Computed values

According to PET-OMat-S+D3(BJ) (machine-learned potential), CaF2 [Fm-3m] (+1.2% biaxial strain in the (001) plane) has a mean atomic volume of 13.9 Å^3/atom. Experiment gives unstrained CaF2 (Fm-3m) a volume of 13.59 Å³/atom (298 K, diffraction). At the PET-OMAD-S (machine-learned potential) level, AlB2-type zirconium diboride shows a mean atomic volume of 10.1 Å^3/atom. Experiment gives ZrB2 (P6/mmm) a volume of 10.18 Å³/atom (diffraction). At the optB88-vdW level, HgY [Pm-3m, no. 221] shows a mean atomic volume of 25.7 Å^3/atom. Measurements on HgY (Pm-3m) find a volume of 24.92 Å³/atom (diffraction). According to EAM (force field), Pd2CuAg [C2/m] has a mean atomic volume of 14.7 Å^3/atom. According to PBEsol, HfMo2N3 [P-3m1] has a mean atomic volume of 10.4 Å^3/atom. At the r2SCAN+rVV10 level, W2SSeTe2 [P3m1, no. 156] shows a mean atomic volume of 22.4 Å^3/atom. According to r2SCAN, AuCu5Sn6 [P-3m1] has a mean atomic volume of 19.3 Å^3/atom. At the PBE level, zinc-blende tin carbide shows a mean atomic volume of 16.5 Å^3/atom. At the MACE-MPA-0 (machine-learned potential) level, Mo2W5 [C2/m, no. 12] shows a mean atomic volume of 15.9 Å^3/atom. At the PBE level, Ag2B [P42/mnm, no. 136] shows a mean atomic volume of 15.8 Å^3/atom. At the PET-OMat-S (machine-learned potential) level, Li8PbO6 (octalithium plumbate) [R-3, no. 148] shows a mean atomic volume of 9.5 Å^3/atom. When it is measured, the volume is 9.24 Å³/atom (diffraction). At the PBE+D3(BJ) level, AlBN2 [P-6m2, no. 187] (at 2 GPa) shows a mean atomic volume of 11.4 Å^3/atom. At the MACE-MPA-0 (machine-learned potential) level, Al3B2P2As3 [R3m, no. 160] shows a mean atomic volume of 18.8 Å^3/atom. At the r2SCAN level, Sn2Si7C [P1, no. 1] (+2.4% (001) biaxial strain) shows a mean atomic volume of 20.9 Å^3/atom. At the PBEsol level, Pb2HfSnO6 [P4mm] shows a mean atomic volume of 13.9 Å^3/atom. At the LDA level, EuScAl8 [C2/m] (-2.25% uniaxial strain along [010]) shows a mean atomic volume of 18.8 Å^3/atom.